{"formula": "CuAu-ordered GaAs0.5P0.5", "xc": "r²SCAN+rVV10", "density [g/cm³]": 4.79, "energy above competing phases [meV/atom]": 8, "cohesive energy [eV/atom]": 3.64}
{"formula": "barium in Al7Ga14In15N36 of thickness 10 nm", "xc": "HSE06 multiphonon and radiative capture coefficients in Shockley-Read-Hall statistics", "log10 of the SRH lifetime [s]": -8.25}
{"formula": "20-µm-thick wurtzite SiC drift layer doped at 3×10¹⁵ cm⁻³", "xc": "Quantum ESPRESSO (PBE)", "remark": "an upper limit", "log10 of the tunnelling current at breakdown [A/cm²]": -20}
{"formula": "ATO-type SiGeO4 containing 10 bridging CF2 groups", "xc": "PBE perturbation theory for the electronic part and Born charges, with r²SCAN-D4 force constants", "static permittivity": 4.21}
{"formula": "MgNb4Sn2Ge", "sg": "I4/mcm", "xc": "DFT (r2SCAN)", "formation energy [eV per atom]": -0.2}
{"formula": "Hf2N2Te", "sg": "P-3m1", "xc": "r²SCAN+rVV10", "formation energy [eV per atom]": -1.7}
{"formula": "delta-MoN", "sg": "P63mc", "observed": "volume 10.01 Å³/atom (diffraction)", "xc": "DFT (r2SCAN)", "volume [Å³ per atom]": 10}
{"formula": "lanthanum gallium oxide (La3GaO6)", "sg": "R-3", "case": "ion: Bi3+, site: La1", "xc": "r²SCAN with spin-orbit coupling, ΔSCF scaled to measurement", "energy of Bi³⁺'s A band in absorption [eV]": 2.88}
{"formula": "Nb2Sn5 intermetallic", "sg": "F222", "xc": "r²SCAN+rVV10", "density [g/cm³]": 8.02, "energy above competing phases [meV/atom]": 43, "cohesive energy [eV/atom]": 4.50, "states at Fermi level [per eV per atom]": 0.50}
{"formula": "lithium yttrium oxide (LiYO2)", "sg": "Pnma", "xc": "DFT (r2SCAN)", "hole self-trapping energy [eV]": 0.53, "depth of the self-trapped hole's level [eV]": 1.63}
{"formula": "ScAu2Ga intermetallic", "sg": "Fm-3m", "case": "(110)-oriented surface", "xc": "r²SCAN+rVV10", "work function [eV]": 4.2}
{"formula": "michenerite (BiPdTe)", "xc": "DFT (r2SCAN)", "bulk modulus [GPa]": 80}
{"formula": "BSe", "sg": "R-3m", "xc": "r²SCAN+rVV10", "density [g/cm³]": 4.59, "energy above competing phases [meV/atom]": -98, "cohesive energy [eV/atom]": 4.73}
{"formula": "Sr2ZnBeF8", "sg": "I-4", "xc": "r²SCAN+rVV10", "formation energy [eV per atom]": -3.7}
{"formula": "(−111) facet of monoclinic HfO2 after addition of 2 chlorine, 2 fluorine and 2 hydrogen atoms (geometry 727356)", "xc": "Our DFT code (PBEsol)", "energy from the start [eV]": -0.12}
{"formula": "AgMo6S8", "sg": "R-3", "case": "(21-31) surface", "xc": "DFT (r2SCAN)", "remark": "perhaps lowered by a distortion", "surface energy [J/m²]": 0.6}